Simulation summary

compound  symmetry  case  functional  computed VBM–CBM gap [eV]  experimental value
GaAlSeS  P3m1  -  optB88-vdW  1.4  -
Ba1 N2 Si1  #122  -  GW (G0W0@r²SCAN)  3.2  Ba1 N2 Si1 (Cmce): optical gap = 4.1 eV (roughly, at an unstated temperature)
Cl6 Li2 Rb1 Y1  #148  -  SG4  5.3  -
CdBe3S4  R3m  at 0.5 GPa  r²SCAN+rVV10  2.3  -
Ba1 Ca2 O6 Se1  #148  +2% (0001) biaxial strain, out-of-plane dimension fixed  PBE0  5.1  -
AuPt  Pmmn  -  HSE12s  0.0  Au0.5Pt0.5 (alloy): band gap = 0 eV (metallic, no gap)
As2 Ca2 Cd1  #36  -  DD-r²SCANH  1.8  band gap = 1.0 eV (UV/vis absorption)
weberite-type La3TaO7  #63  -3% strain applied along the [010] axis  r²SCAN0+SOC  5.9  unstrained La3TaO7 (orthorhombic weberite, Cmcm): band gap = 4.6 eV
CaFeCoP2  I-4m2  on the lattice of BaFeCoP2  DFT-PBEsol  0.0  -
Br2 Ca1 Cl2 Li2  #65  -  DFT (LDA)  4.5  -
Mg4ZnO5  R-3m  -1.6% biaxial strain in the (0001) plane  DFT-HSE06  5.4  -
Al1 C1 Gd3  #221  -  HSEsol  0.0  -